First-principles data

In experiments on ZrS2 (P-3m1), the band gap is 1.68 eV (1T). When ZrS2 [P-3m1] is calculated with vdW-DF-cx, the calculated energy band gap is 0.57 eV.
We ran MACE-MPA-0 (machine-learned potential) on Ge₂ZrSnO₆ [P4/mmm, #123] (at a pressure of 8 GPa) and found that its atomic volume is 13.3 Å3/atom.
When GaAlAsSb [P3m1] (+1.6% uniaxial strain along [0001]) is calculated with PET-OMAD-S (machine-learned potential), the strain energy per atom is 2.110 meV/atom and the tension-positive uniaxial stress is 1.685 GPa.
When 2H-NbS₂ [P6₃/mmc, #194] (at a pressure of 4 GPa) is calculated with rSCAN, the electronic density of states near the Fermi level (within about 0.2 eV) is 0.814 states/eV per atom.
We ran CHGNet 0.3.0 (machine-learned potential) on ordered Si₀.₅Ge₀.₅O₂ [P2₁, #4] (ε_biax = -1.5% in the (001) plane) and found that its atomic volume is 15.6 Å3/atom.
We ran PBEsol+D3(BJ) on SrMg₂As₂ [P3̄m1, #164] and found that its conduction-band effective mass is 0.35 m₀.
We ran PBE on PbSnSeTe [P4/mmm, #123] (+2% axial strain in the [110] direction) and found that its atomic volume is 32.8 Å3/atom.
We ran PET-OMat-S (machine-learned potential) on PtLi₄ [Im3̄m, #229] and found that its polycrystalline longitudinal sound velocity is 3.726 km s⁻¹, its S-wave velocity of the polycrystalline material is 1.971 km s⁻¹ and its Debye temperature from elastic constants is 243.2 K.
Measurements on Ta (Im-3m) find a volume of 18.01 Å³/atom (diffraction). We ran LAK on bcc Ta and found that its atomic volume is 19.0 Å3/atom.
When VNCl [Cmmm, #65] (at a pressure of 2 GPa) is calculated with PET-OMat-S (machine-learned potential), the atomic volume is 13.5 Å3/atom.
We ran PBEsol on Cr₂MoCN₂ [Amm2, #38] (at a pressure of 6 GPa) and found that its longest N–neighbour distance in the first coordination sphere is 2.102 Å and its volume change is -1.547 %.
Experiment gives AlN (phase not stated) a band gap of 6.2 eV (extrapolated to 0 K, Varshni fit). When AlN [P6₃/mmc, #194] is calculated with LDA, the calculated energy band gap is 1.90 eV.